Crystal, Space group, Case, experiment, Method, Remark, Maximum zone-center phonon frequency (no LO-TO splitting) [cm⁻¹]
trigonal Mo₂W, "P-3m1, trigonal", +2.4% uniaxial strain along [0001], -, PET-OMAD-S (machine-learned potential), without LO-TO splitting, 233
cubic CeB₆, "Pm-3m, cubic", -, "highest zone-centre phonon 1271 cm⁻¹ (single crystal, 300 K, Raman scattering)", SevenNet-l3i5 (machine-learned potential), without LO-TO splitting, 1365